First-principles data

D022-TiGa3 (space group I4/mmm) by r2SCAN → density 6.91 g/cm3, energy above the lowest-energy combination of other phases -35 meV atom⁻¹, energy of cohesion 3.70 eV per atom, density of states at the Fermi energy 0.33 per eV per atom
AlMg2AgTe4 (space group I-42m) by HSE06 with spin-orbit coupling → ΔE_g (smallest vertical gap minus band gap, HSE06 with SOC) 0.00 eV, E_g(HSE06) − E_g(HSE06+SOC) 0.23 eV
ordered TbSe0.5S0.5 (space group R3m) by r2SCAN → bulk modulus B_0 92 GPa
Al3MnTa2 (space group P63/mmc) by Meep, on r2SCAN → WGP ER (λ = 365 nm) 31.5 dB, WGP transmission T (λ = 365 nm) 65 %
AlFe5Mn2 (space group I4/mmm) by r2SCAN → average volume per atom 12.4 Å^3/atom
Ge5Te6 (space group R-3m) by vdW-DF-cx → E_form -0.08 eV per atom
HgCdO2 (space group C2/m), (31-1) surface by r2SCAN → surface energy per unit area 0.56 J m-2
Ca3Sn2N2 (space group P21/m) by HSE06 → E_form -0.59 eV per atom
terbium orthoferrite (space group R-3) by r2SCAN+U → density 7.08 g/cm3, energy above the lowest-energy combination of other phases 157 meV atom⁻¹ [experiment: TbFeO3 (Pnma): density = 7.657 g/cm³ (single crystal, X-ray density, X-ray diffraction)]
CdF2 (space group Fm-3m), temperature: 300 by Boltzmann equation in PET-MAD, on a structure that the potential relaxed and DFT didn't → fractional contribution of the wave-like channel to κ_ph at T = 300 K from the BTE using a machine-learning potential (MLP) 8.83 %, 4ph share of the total scattering rate of heat-carrying phonons at 300 K (phonon BTE with an ML potential) 8.8 %, phonon mean-free-path at a normalised accumulated thermal conductivity of 0.5 at 300 K (Peierls–Boltzmann equation, ML interatomic potential) 3.8 nm, aa component of the lattice thermal conductivity tensor at 300 K (phonon Boltzmann equation, ML interatomic potential) 4.68 W/(m·K), lattice thermal conductivity along the b axis at 300 K from the Boltzmann transport equation with a machine-learning potential 4.68 W/(m·K), c-axis κ_lat at 300 K from Boltzmann transport with a machine-learned force field 4.68 W/(m·K) [experiment: thermal conductivity = 4.4 W/(m K) (300 K, steady-state longitudinal heat flow)]
ordered ZnTe0.75S0.25 (space group P-43m) by HSE06 → theoretical band gap 2.06 eV
Mg3TeSe2 (space group Cc) by r2SCAN → net spin moment 0.00 μ_B/atom